Crystal	Space group	Case	measured	Method	Remark	Result
PdV₅	Cmmm, #65	-	-	GGA-PBEsol	-	DOS near EF (about ±0.2 eV) 0.903 states/eV per atom; polycrystalline shear modulus in the Voigt-Reuss-Hill approximation 79.37 GPa; E_Hill 211.1 GPa; ν (Hill average) 0.330; longitudinal acoustic velocity (polycrystalline average) 6.412 km/s; transverse acoustic velocity vT in polycrystalline form 3.232 km/s
In₂SeBr₄	I4/mmm, #139	-	-	r²SCAN	-	average volume per atom 34.9 Å³/atom
ZnHgMg₂Se₄	Pmm2, #25	-	-	GGA-PBEsol	doubtful	harmonic average of the effective mass of holes over crystal directions 0.312 m0
Ga₂MgS₃Se	P1, #1	-	-	SevenNet-l3i5 (machine-learned potential)	-	polycrystalline shear modulus in the Voigt-Reuss-Hill approximation 19.15 GPa; E_Hill 48.69 GPa; ν (Hill average) 0.271; longitudinal acoustic velocity (polycrystalline average) 4.239 km/s; transverse acoustic velocity vT in polycrystalline form 2.374 km/s; Debye temperature from elastic constants 274.0 K
Au₄Cs₆BrCl	I4/mmm, #139	-	-	r²SCAN	-	harmonic average of the effective mass of holes over crystal directions 0.428 m0; frequency of the highest optical mode at Γ in the computed cell 103.7 1/cm; Cs₃Au₂Br–Cs₃Au₂Cl mixing energy (P4/mmm endmembers as reference) 1.954 meV/atom
InCaO₂I	C2/m, #12	-	-	HSE	without LO-TO splitting	highest-frequency Γ mode without LO–TO splitting 557 1/cm
ZrO2	P42/nmc	+1.5% shear strain between [100] and [001]	ZrO2 (tetragonal, P42/nmc): smallest direct gap 5.87 eV (film, nanostructure, 5 nm layers in Al2O3 nanolaminate, Al2O3 absorption subtracted, optical transmission and reflection)	PBEsol0	-	calculated minimum direct band gap 6.492 eV
ordered Rb₀.₈Li₀.₂H	R-3m, #166	-	-	optB88-vdW	-	average volume per atom 22.6 Å³/atom
Cu₂K₂SeTe	P-6m2, #187	-	-	HSE	-	calculated band-gap energy 0.83 eV
Rh₂ZrSr	P4/mmm, #123	-	-	r²SCAN	-	wavenumber of the lowest-lying optical phonon at the Brillouin zone centre (negative if imaginary) 77.48 1/cm
Au₂AgY	I4/mmm, #139	-	-	rev-vdW-DF2	-	calculated band-gap energy 0.00 eV
ZrBaN₂	P4/nmm, #129	under 12 GPa	-	BLYP	without LO-TO splitting	highest-frequency Γ mode without LO–TO splitting 734 1/cm
Al₂Ga₂BAs₅	R3m, #160	+1.5% (10-10) biaxial strain	-	GGA-PBEsol	-	average volume per atom 21.4 Å³/atom
Mn₂SiSe₄	Cmmm, #65	-	-	r2SCAN+rVV10	-	formation enthalpy -0.68 eV atom⁻¹
InZn₂Hf₃	P4/mmm, #123	-	-	PET-OMat-S (machine-learned potential)	-	polycrystalline shear modulus in the Voigt-Reuss-Hill approximation 41.79 GPa; E_Hill 110.3 GPa; C11 138.9 GPa; C12 87.35 GPa; C13 83.48 GPa; C33 132.5 GPa
YScNi4Ga2	P-6m2	-	-	r²SCAN	-	DOS near EF (about ±0.2 eV) 0.613 states/eV per atom
InHBrI	R3m, #160	-	-	rev-vdW-DF2	-	average volume per atom 23.5 Å³/atom
Cu₃Ti	P4/mmm, #123	-	-	BEEF-vdW	-	DOS near EF (about ±0.2 eV) 0.760 states/eV per atom; Fermi-surface average of vF 4.016 10⁵ m/s; polycrystalline shear modulus in the Voigt-Reuss-Hill approximation 34.85 GPa; E_Hill 95.01 GPa; C11 135.6 GPa; C12 95.94 GPa
beryllium oxide	P4₂/mnm, #136	+4.5% (110) biaxial strain, out-of-plane dimension fixed	unstrained BeO (bromellite, P63mc): highest zone-centre phonon 1097 cm⁻¹ (Raman)	r²SCAN	without LO-TO splitting	highest-frequency Γ mode without LO–TO splitting 921 1/cm
PtZrHfS₆	P3m1, #156	+0.75% (0001) biaxial strain	-	HSE06+D3(BJ)	-	average volume per atom 20.2 Å³/atom
YAgSSe	Cmm2	+0.75% uniaxial strain along [010]	-	LDA+SOC	-	calculated minimum direct band gap 0.763 eV
strontium hafnate	Cmcm, #63	+3% (010) biaxial strain	-	r²SCAN	-	average volume per atom 14.2 Å³/atom
SnHf₂N	R3m, #160	-	-	r²SCAN	-	density 12.23 g/cm^3; avg. NN distance rNN 2.446 Å; lattice parameter a 3.242 Å; lattice constant c 21.90 Å; avg. NN distance at the Hf site (3 neighbors) 2.258 Å
zinc-blende gallium nitride	F-43m, #216	+2% (110) biaxial strain	-	Stillinger-Weber (force field)	-	E_strain 11.07 meV/atom; mean biaxial stress (tension positive) 7.615 GPa
AlScYN₃	P3m1, #156	-	-	SCAN0	-	calculated band-gap energy 2.32 eV
FeCo₂Si	Fm-3m, #225	-	ordered moment 2.6 μB (L2_1 full Heusler, for Fe, 300 K, XMCD at L2)	OFR2	-	DOS near EF (about ±0.2 eV) 0.757 states/eV per atom; Fermi-surface average of vF 2.928 10⁵ m/s; spin polarisation of the electronic states near the Fermi level -56.92 %; maximum local spin moment 2.880 μB
scandium(III) sulfide	Fddd, #70	-	density 2.89 g/cm³ (Sc2S3 type, orthorhombic, 298 K)	GGA-PBEsol	-	lattice parameter a 7.320 Å; lattice parameter b 10.28 Å; lattice constant c 21.83 Å; density 3.010 g/cm^3; avg. NN distance rNN 2.543 Å; mean S–neighbor distance (4 nearest neighbors) 2.555 Å
AlZnLa	Imm2, #44	-	-	r²SCAN	-	lattice parameter a 4.675 Å; lattice parameter b 7.764 Å; lattice constant c 7.609 Å; density 5.562 g/cm^3; avg. NN distance rNN 2.820 Å
AlSrSi	I4₁md, #109	fixed SrGaSi cell	unstrained AlSrSi (phase not stated): band gap 0 eV (a metal, no gap)	HSE	-	calculated band-gap energy 0.00 eV
KNa2POS3	Cm	-	-	HSE	-	calculated band-gap energy 4.21 eV
Al₂CuRh	Fm-3m, #225	-	-	HSE	-	wavenumber of the lowest-lying optical phonon at the Brillouin zone centre (negative if imaginary) 132.3 1/cm
Zn₃MgTeS₂Se	Amm2, #38	-	-	HSE	-	me* 0.17 m0